{"formula": "GaAlN2", "sg": "P3m1", "case": "-1.2% biaxial strain in the (10-10) plane", "xc": "BEEF-vdW", "volume [Å³ per atom]": 11}
{"formula": "AlPbO3", "sg": "No. 162", "xc": "HSE06", "calculated smallest direct gap [eV]": 1.211}
{"formula": "Mg2Cd3Se5", "sg": "No. 166", "case": "on the lattice of Mg2Cd3S5", "xc": "GW (G₀W₀@r²SCAN)", "calculated band gap [eV]": 0.9}
{"formula": "CsRbS", "sg": "No. 131", "xc": "PET-OMAD-S (machine-learned potential)", "volume [Å³ per atom]": 40}
{"formula": "Mg3Zn2", "sg": "No. 164", "xc": "r²SCAN", "resistivity at 300 K [μΩ cm]": 9}
{"formula": "Cd5S3SeTe", "sg": "No. 44", "xc": "HSE06", "calculated smallest direct gap [eV]": 1.391}
{"formula": "MnP", "sg": "No. 63", "xc": "SevenNet-l3i5 (machine-learned potential)", "remark": "doubtful: it relaxed to a cell whose proportions differ from the given one's by over 8%", "formation energy [eV per atom]": -0.4, "measured": "MnP (Pnma): formation enthalpy = -103.9 kJ/mol (powder)"}
{"formula": "Al6As5Sb", "sg": "P-4m2", "case": "at 3 GPa", "xc": "PET-OMAD-S (machine-learned potential)", "volume [Å³ per atom]": 23}
{"formula": "ScLiSSe", "sg": "No. 160", "xc": "optB88-vdW", "volume [Å³ per atom]": 21}
{"formula": "Fe2Si", "sg": "No. 164", "case": "+1% biaxial strain in the (0001) plane", "xc": "PBEsol+SOC", "calculated band gap [eV]": 0.0}
{"formula": "CsKAgF5", "sg": "No. 47", "xc": "r²SCAN+D3(BJ)", "density of states within about 0.4 eV of the Fermi level [states/eV per atom]": 0.428}
{"formula": "Ag2GaBS4", "sg": "No. 82", "xc": "PET-OMat-S (machine-learned potential)", "formation energy [eV per atom]": -0.4}